[r2SCAN+U] NiPd4O5 [Ama2]: bulk modulus = 175 GPa
[HSEsol] Si6AsH3 [Cmc21]: computed least direct gap = 1.64 eV, computed band gap with spin-orbit coupling = 1.52 eV, density = 2.44 g/cm³, energy above competing phases = 90 meV/atom
[r2SCAN meta-GGA] L10 PdZn(101) surface [P4/mmm]: work function = 4.73 eV
[r2SCAN+rVV10] CsDySb2TeSe4 [Pnma]: shear modulus = 14 GPa, Young's modulus = 36 GPa
[r2SCAN+rVV10] AcCdIn(20-23) surface [P6_3mc]: surface energy = 1.09 J/m²
[HSE06 hybrid DFT] double perovskite Ba2ScTaO6 [Fm-3m]: computed least direct gap = 4.68 eV, computed band gap with spin-orbit coupling = 4.61 eV [experiment: band gap 4.66 eV (powder, diffuse reflectance)]
[r2SCAN+rVV10] Mo3Sb5Te2(312) surface [I4/mmm] (remark: may be polar): surface energy = 1.35 J/m²
[r2SCAN meta-GGA] LiAl5 [Cmcm]: width of the hyperbolic range of photon energy = 0.00 eV, chroma C* = 1, lightness L* = 95, redness a* = -1, yellowness b* = -1, least plasma energy over polarisations = 7.11 eV
[optB86b-vdW] YSbTe4 [P4/nmm]: formation energy = -0.64 eV per atom
[r2SCAN+rVV10] LiBSe2 [I-42d]: net magnetic moment = 0.00 μB per atom
[r2SCAN meta-GGA] ErCoGe [P-62m] (remark: 4f moments left out; the magnetic order is undecided): net magnetic moment = 0.00 μB per atom
[HSE06 hybrid DFT] BeS2 [P-42_1m]: net magnetic moment = 0.00 μB per atom